Calculated properties

Task: estimate the DFT (PBEsol) result for RbLiIrF₆ (P312).
Answer: volumetric mass density 4.446 g/cc, mean nearest-neighbor separation 2.050 Å, a 5.302 Å, c 6.115 Å and avg. NN distance at the Ir site (6 neighbors) 1.945 Å

Q: What does DFT (PBEsol) give for Hf₈CoPd₃ (P4/mmm)?
A: The volumetric mass density is 13.67 g/cc, the mean nearest-neighbor separation is 2.815 Å, the a is 3.211 Å, the c is 21.28 Å and the mean first-shell distance ⟨R⟩ for the Hf site is 3.073 Å.

Q: What does DFT (r2SCAN) give for Ga5AsSe4 (Immm)?
A: The volumetric mass density is 6.130 g/cc, the mean nearest-neighbor separation is 2.679 Å, the a is 3.832 Å, the lattice parameter b is 5.430 Å, the c is 19.25 Å and the avg. NN distance at the Ga site (6 neighbors) is 2.717 Å.

Q: What does DFT (r2SCAN) give for NbV4Pd5 (P4/mmm)?
A: The volumetric mass density is 9.579 g/cc, the mean nearest-neighbor separation is 2.696 Å, the a is 2.697 Å, the c is 19.75 Å and the avg. NN distance at the Pd site (12 neighbors) is 2.730 Å.

Task: estimate the r2SCAN+rVV10 result for Sn2As2Se5 (P-3m1) (P-3m1 order with 0% unlike pairs).
Answer: volumetric mass density 5.910 g/cc, mean nearest-neighbor separation 2.746 Å, a 4.005 Å and c 31.64 Å

Task: estimate the DFT (PBEsol) result for MnNi₇ (Cmmm).
Answer: volumetric mass density 9.120 g/cc, mean nearest-neighbor separation 2.449 Å, a 4.928 Å, lattice parameter b 9.874 Å, c 3.486 Å and avg. NN distance at the Ni site (12 neighbors) 2.465 Å

Task: estimate the DFT (r2SCAN) result for PbMgSe₂ (R3̄m) (P1̄ configuration, 50% heteroatomic pairs).
Answer: volumetric mass density 6.493 g/cc, mean nearest-neighbor separation 2.857 Å, a 4.097 Å and c 20.56 Å

Task: estimate the DFT (r2SCAN) result for Hf3ZrC2 (C2/m).
Answer: volumetric mass density 10.90 g/cc, mean nearest-neighbor separation 2.264 Å, a 11.23 Å, lattice parameter b 6.584 Å, c 6.489 Å and conventional unit-cell parameter β 124.3 °

Q: What does DFT (PBEsol) give for FeRu₆Sb (P4/mmm)?
A: The volumetric mass density is 11.87 g/cc, the mean nearest-neighbor separation is 2.607 Å, the a is 3.800 Å, the c is 7.592 Å and the avg. NN distance at the Ru site (12 neighbors) is 2.688 Å.

Task: estimate the DFT (PBEsol) result for cesium hexabromouranate(IV) (Fm3̄m).
Answer: volumetric mass density 4.901 g/cc, mean nearest-neighbor separation 3.003 Å, a 11.01 Å and avg. NN distance at the Cs site (12 neighbors) 3.891 Å
Experiment gives Cs2UBr6 (Fm-3m) a = 11.07 Å (X-ray powder diffraction).

Task: estimate the DFT (PBEsol) result for Mn4FeAl5 (P4/mmm).
Answer: volumetric mass density 5.481 g/cc, mean nearest-neighbor separation 2.525 Å, a 2.782 Å, c 16.07 Å and avg. NN distance at the Fe site (8 neighbors) 2.429 Å

Q: What does DFT (r2SCAN) give for CrFe5Cu2 (I4/mmm) (remark: doubtful)?
A: The volumetric mass density is 7.906 g/cc, the mean nearest-neighbor separation is 2.498 Å, the a is 3.533 Å, the c is 15.42 Å and the avg. NN distance at the Fe site (12 neighbors) is 2.580 Å.

Task: estimate the DFT (r2SCAN) result for MgCdB₄ (Pmma).
Answer: volumetric mass density 4.815 g/cc and mean nearest-neighbor separation 2.035 Å

Q: What does DFT (PBEsol) give for Cd₄Mn₆TeS₃Se₆ (Pm)?
A: The volumetric mass density is 4.816 g/cc, the mean nearest-neighbor separation is 2.485 Å, the a is 7.239 Å, the lattice parameter b is 4.166 Å, the c is 17.06 Å and the conventional unit-cell parameter β is 98.10 °.

Task: estimate the DFT (r2SCAN) result for SnCdTe2 (R3m).
Answer: volumetric mass density 5.007 g/cc, mean nearest-neighbor separation 2.895 Å, a 4.553 Å, c 26.95 Å and avg. NN distance at the Sn site (4 neighbors) 3.167 Å

Q: What does DFT (r2SCAN) give for Co₂CuAl₄ (C2/m)?
A: The volumetric mass density is 5.089 g/cc, the mean nearest-neighbor separation is 2.436 Å, the a is 10.31 Å, the lattice parameter b is 2.752 Å, the c is 6.655 Å and the conventional unit-cell parameter β is 91.92 °.

Q: What does DFT (r2SCAN) give for Pd₃Ge₄ (C2/m)?
A: The volumetric mass density is 8.437 g/cc, the mean nearest-neighbor separation is 2.516 Å, the a is 12.36 Å, the lattice parameter b is 3.732 Å, the c is 5.234 Å and the conventional unit-cell parameter β is 96.27 °.

Q: What does r2SCAN+rVV10 give for Nb₂MoSe₄Te₂ (P6̄m2)?
A: The volumetric mass density is 6.563 g/cc, the mean nearest-neighbor separation is 2.643 Å, the a is 3.489 Å, the c is 20.47 Å and the avg. NN distance at the Nb site (6 neighbors) is 2.608 Å.

Task: estimate the DFT (r2SCAN) result for Ta₂Mo₅Co (Pmmm).
Answer: volumetric mass density 11.96 g/cc, mean nearest-neighbor separation 2.688 Å, a 3.185 Å, lattice parameter b 4.444 Å, c 8.837 Å and avg. NN distance at the Ta site (14 neighbors) 2.910 Å

Q: What does DFT (r2SCAN) give for In₇As₃Bi₄ (R3m)?
A: The volumetric mass density is 6.499 g/cc, the mean nearest-neighbor separation is 2.766 Å, the a is 4.579 Å, the c is 78.71 Å and the avg. NN distance at the In site (4 neighbors) is 2.810 Å.

Q: What does DFT (PBEsol) give for LuIn₃C₃ (P6₃/mmc)?
A: The volumetric mass density is 8.417 g/cc, the mean nearest-neighbor separation is 2.289 Å, the a is 3.674 Å, the c is 18.75 Å and the avg. NN distance at the Lu site (6 neighbors) is 2.530 Å.

Task: estimate the r2SCAN+D3(BJ) result for Bi₄Se₃Te₃ (R3m).
Answer: volumetric mass density 7.590 g/cc, mean nearest-neighbor separation 3.012 Å, a 4.263 Å, c 60.71 Å and mean first-shell distance ⟨R⟩ for the Se site 3.048 Å

Q: What does DFT (r2SCAN) give for Ni₂CuGa (P4/mmm)?
A: The volumetric mass density is 9.180 g/cc, the mean nearest-neighbor separation is 2.487 Å, the a is 3.681 Å, the c is 3.347 Å and the avg. NN distance at the Ga site (12 neighbors) is 2.526 Å.

Task: estimate the DFT (r2SCAN) result for BaLaRu₂O₆ (P4/mmm).
Answer: volumetric mass density 7.505 g/cc, mean nearest-neighbor separation 2.149 Å, a 3.999 Å, c 7.947 Å and avg. NN distance at the Ru site (6 neighbors) 2.002 Å

Task: estimate the hybrid DFT (HSE06) result for TiGeO₄ (I4̄).
Answer: volumetric mass density 2.377 g/cc, mean nearest-neighbor separation 1.741 Å, a 5.644 Å, c 8.095 Å and avg. NN distance at the Ti site (4 neighbors) 1.793 Å

Q: What does r2SCAN+D3(BJ) give for Hf₂Sn₃Te₁₀ (P3̄m1)?
A: The volumetric mass density is 6.864 g/cc, the mean nearest-neighbor separation is 2.919 Å, the a is 4.051 Å, the c is 33.85 Å and the avg. NN distance at the Te site (3 neighbors) is 2.919 Å.

Q: What does DFT (PBEsol) give for Hf₃Ni (I4/mmm)?
A: The volumetric mass density is 13.51 g/cc, the mean nearest-neighbor separation is 2.887 Å, the a is 4.081 Å, the c is 17.54 Å and the avg. NN distance at the Hf site (12 neighbors) is 2.959 Å.

Task: estimate the r2SCAN+D3(BJ) result for TiNb₃SSe₇ (Pm).
Answer: volumetric mass density 5.745 g/cc, mean nearest-neighbor separation 2.558 Å, a 5.981 Å, lattice parameter b 3.446 Å, c 12.78 Å and conventional unit-cell parameter β 90.31 °

Q: What does DFT (PBEsol) give for U2NiAgSn2 (P-6m2)?
A: The volumetric mass density is 12.32 g/cc, the mean nearest-neighbor separation is 2.736 Å, the a is 4.866 Å, the c is 5.785 Å and the avg. NN distance at the Ag site (11 neighbors) is 3.055 Å.

Q: What does DFT (PBEsol) give for LiAgPb₂S₃ (Cm)?
A: The volumetric mass density is 6.504 g/cc, the mean nearest-neighbor separation is 2.523 Å, the a is 13.03 Å, the lattice parameter b is 4.169 Å, the c is 6.634 Å and the conventional unit-cell parameter β is 117.6 °.

Task: estimate the hybrid DFT (HSE06) result for SrTiIrGa (F-43m).
Answer: volumetric mass density 9.262 g/cc, mean nearest-neighbor separation 2.850 Å, a 6.581 Å and avg. NN distance at the Sr site (8 neighbors) 2.850 Å

Q: What does DFT (PBEsol) give for ceria (CeO2) (Fm-3m)?
A: The volumetric mass density is 7.269 g/cc, the mean nearest-neighbor separation is 2.337 Å, the a is 5.398 Å and the avg. NN distance at the Ce site (8 neighbors) is 2.337 Å.
When it is measured, the density is 7.3 g/cm³ (given as specific gravity) and a = 5.41 Å (fluorite, X-ray diffraction).